Crystal, Symmetry, Case, experiment, Method, Remark, Result
W6IrNi, Pm-3, -, -, hybrid DFT (HSE06), -, ΔH_f 0.15 eV per atom
manganese metasilicate (MnSiO3), R-3, -, -, vdW-DF2, doubtful, harmonic average of the effective mass of holes over crystal directions 4.487 m₀
HfIrAs, F-43m, lattice fixed to that of TiIrAs, -, SCAN, -, calculated E_gap 0.46 eV
BaSr2Ga4O9, R32, -, -, DFT-PBEsol, doubtful: the cell is unstable against strain in DFT, C11 207.7 GPa; C12 172.8 GPa; C13 51.39 GPa; C33 324.5 GPa; C44 -646.6 GPa
Al4Se4BrClI2, P1, lattice fixed to that of Al4Te4BrClI2, -, r2SCAN+D3(BJ), without LO-TO splitting, maximum zone-center phonon frequency (no LO-TO splitting) 537 1/cm
TiTaIr2, Pm, -, -, WC, -, calculated E_gap 0.00 eV
KRbNa2ZrS3Se, Cm, -, -, DFT-PBEsol, doubtful, harmonic average of the effective mass of holes over crystal directions 3.618 m₀
LiH2PO3S, Cm, -, -, hybrid DFT (HSE06), -, calculated E_gap 5.88 eV
ZrCoGe2, P4/nmm, -, -, DFT-PBEsol, -, mean atomic volume 15.6 Å³ per atom
ZnSnO3, C2/m, -, -, rigid-ion Morse (force field), -, bulk modulus K 150 GPa
RhSbSe, P213, -, -, GW (G0W0 from r2SCAN), -, calculated E_gap 1.37 eV
MgMn2Se2Te, Imm2, -, -, DFT (r2SCAN), not the ground state, mean atomic volume 28.0 Å³ per atom
Li2MoOF5, Cm, -, -, PET-OMat-S (machine-learned potential), -, "polycrystalline shear modulus in the Voigt-Reuss-Hill approximation 30.72 GPa; Young's modulus (Voigt–Reuss–Hill average) 76.52 GPa; ν_H 0.245; speed of sound (longitudinal, polycrystalline) 4.996 km/s; isotropic aggregate V_S 2.902 km/s; Debye temperature (elastic) 428.9 K"
YPtAl, P-62m, -, -, DFT (r2SCAN), -, ΔH_f -1.22 eV per atom
In2MnZnF6, Fm-3m, +1% (110) biaxial strain, -, DFT-PBEsol, -, largest atomic spin magnetic moment 4.327 Bohr magnetons; E(ε) − E(0) 0.866 meV/atom; average in-plane stress (σ_xx + σ_yy)/2 (tensile > 0) 0.954 GPa
PbCdSnS3, P3m1, +0.75% biaxial strain in the (0001) plane, -, HISS, -, calculated lowest direct band-gap energy E_dir 1.106 eV; E(ε) − E(0) 0.850 meV/atom; average in-plane stress (σ_xx + σ_yy)/2 (tensile > 0) 0.765 GPa
palmierite-type strontium orthovanadate, -, -, "optical gap 3.85 eV (rhombohedral, fundamental absorption boundary, optical absorption)", optB88-vdW, -, calculated E_gap 3.70 eV
Na4Ta3NbO12, Im-3m, -, -, DFT (LDA), -, calculated lowest direct band-gap energy E_dir 2.017 eV
Ba2ScRuO6, R-3m, lattice fixed to that of Ba2LaRuO6, -, MGGAC, -, magnetization M 0.30 μ_B/atom
CdHg2ZnTe4, P-4m2, +1% (110) biaxial strain, -, DFT (r2SCAN), -, E(ε) − E(0) 0.912 meV/atom; average in-plane stress (σ_xx + σ_yy)/2 (tensile > 0) 0.432 GPa
HgCd3SeTe3, P3m1, -, -, hybrid DFT (HSE06), -, calculated lowest direct band-gap energy E_dir 0.726 eV
Na2TlInF6, R3, -, -, DFT (LDA), -, "mean clamped-ion dielectric constant 2.498; n_avg (long-wavelength limit, mean over directions) 1.581; signed birefringence (n_ε − n_ω) -0.013"
Ca2AuSb, I4/mmm, -, -, N12-SX, -, max. Γ phonon freq. (computed cell) 234.2 1/cm
ZnAl2SnN4, I-4, -, -, DFT (LDA), doubtful: it includes the strain energy of another functional's geometry, ΔH_f -0.96 eV per atom
Heusler ScPd2In, -, -, -, hybrid DFT (HSE06), -, N(E) within ~0.2 eV of E_F 0.391 states/eV per atom; mean Fermi speed 8.236 10⁵ m/s
Ga2AlB3N2Sb4, Cm, -, -, WC, -, N(E) within ~0.4 eV of E_F 0.196 states/eV per atom
Ti4CN2, I-4m2, -, -, DFT-PBEsol, -, "C33 474.2 GPa; C44 127.9 GPa; ν_H 0.275; speed of sound (longitudinal, polycrystalline) 8.971 km/s; isotropic aggregate V_S 4.996 km/s; Debye temperature (elastic) 749.9 K"
K2H2S, C2/c, -, -, DFT (r2SCAN), without LO-TO splitting, maximum zone-center phonon frequency (no LO-TO splitting) 4229 1/cm
Cs2PbBr6, Fm-3m, -, -, hybrid DFT (HSE06), -, mean atomic volume 39.3 Å³ per atom
full-Heusler TaFe2Al, Fm-3m, +2.4% (110) biaxial strain, -, mBEEF, -, mean atomic volume 12.8 Å³ per atom
Ga2SiSe, I-42d, lattice fixed to that of Ga2SiTe, -, DFT-PBEsol, -, calculated E_gap 0.34 eV
cubic gallium antimonide, -, 4 GPa, "GaSb (F-43m) at ambient pressure: shear modulus 34 GPa (polycrystal, 298 K), C11 88.34 GPa (single crystal, 300 K), C12 40.4 GPa (single crystal, 298 K, adiabatic), C44 43 GPa; GaSb (cubic, F-43m) at ambient pressure: Young's modulus 76 GPa (298 K)", DFT-PBEsol, -, polycrystalline shear modulus in the Voigt-Reuss-Hill approximation 33.24 GPa; Young's modulus (Voigt–Reuss–Hill average) 86.25 GPa; C11 100.9 GPa; C12 55.97 GPa; C44 43.24 GPa